Calculated properties

| Crystal | Symmetry | Case | Method | Remark | Mean atomic volume [Å³ per atom] | experiment |
|---|---|---|---|---|---|---|
| BiSbSeTe2 | C2/m, #12 | ordered C2/m structure with 67% unlike-atom pairs | PBE+D3(BJ) | - | 30.6 | - |
| PdSn4 | Ccce, #68 | - | PBE | - | 25.6 | volume 23.55 Å³/atom (diffraction) |
| 2H delafossite copper indium oxide | - | - | PBE | - | 14.5 | CuInO2 (R-3m): volume 13.60 Å³/atom (diffraction) |
| Ta2Nb3C2N3 | Amm2, #38 | +3.6% (001) biaxial strain | r2SCAN | - | 11.7 | - |
| CuIn | Pm-3m, #221 | - | MACE-MPA-0 (machine-learned potential) | - | 17.8 | - |
| PtAgCuNi | Pmmm | - | SevenNet-l3i5 (machine-learned potential) | - | 14.1 | - |
| hcp yttrium | - | pressurized to 8 GPa | LDA | - | 25.9 | Y (P63/mmc) at ambient pressure: volume 33.01 Å³/atom (diffraction) |
| cubic CsSnBr3 | Pm-3m | +0.5% biaxial strain in the (110) plane | r2SCAN | - | 40.1 | - |
| InBP2 | R3m, #160 | -1.5% (10-10) biaxial strain | PBE | - | 18.2 | - |
| Ni2Pt3PdSi3 | Amm2 | - | MACE-MPA-0 (machine-learned potential) | - | 13.8 | - |
| rock-salt CrN | Fm-3m | - | LDA | not the ground state; doubtful | 8.0 | volume 8.92 Å³/atom (diffraction) |
| TiMo3 | R-3m, #166 | - | PET-OMAD-S (machine-learned potential) | - | 15.3 | - |
| CaCu5-type SrCu5 | - | -1% (0001) biaxial strain | LDA | - | 14.6 | unstrained SrCu5 (P6/mmm): volume 16.21 Å³/atom (diffraction) |
| Ru3Co3Al2 | P-6m2 | - | vdW-DF2 | doubtful | 13.9 | - |
| CsRbSnF6 | P3m1, #156 | -1% (10-10) biaxial strain | LDA | - | 15.7 | - |
| 4H-gallium monoselenide | - | - | MACE-MPA-0+D3(BJ) (machine-learned potential) | - | 24.7 | volume 24.41 Å³/atom (diffraction) |